r²SCAN+rVV10 run on TiTeSe [P21/m, No. 11] finished: titanium 3d occupation number per atom = 2.7, centre of gravity of the occupied Ti 3d states with respect to the Fermi energy = -2.70 eV, tellurium 5s occupation number per atom = 1.8, centre of gravity of the occupied Te 5s states with respect to the Fermi energy = -11.11 eV, tellurium 5p occupation number per atom = 4.3, centre of gravity of the occupied Te 5p states with respect to the Fermi energy = -2.64 eV
r2SCAN run on Pd6Cu5Ge [Immm, No. 71] finished: closest Pd–Ge contact distance = 2.53 angstrom, closest Pd–Cu contact distance = 2.55 angstrom
r²SCAN shifted to the HSE06 gap run on BaAl4O7 [Pmn21, No. 31] finished: refractive index in the long-wavelength limit = 1.64, ε∞ = 2.69, index of refraction at 589 nm = 1.65, optical birefringence (λ → ∞) = 0.005, birefringence at 589 nm = 0.006, Vd = 60
r²SCAN + SOC run on indium monotelluride [R3m, No. 160] finished: r2SCAN Eg w/ SOC = 0.65 eV [observed: InTe (I4/mcm): band gap = 0.22 eV (polycrystal, optical absorption)]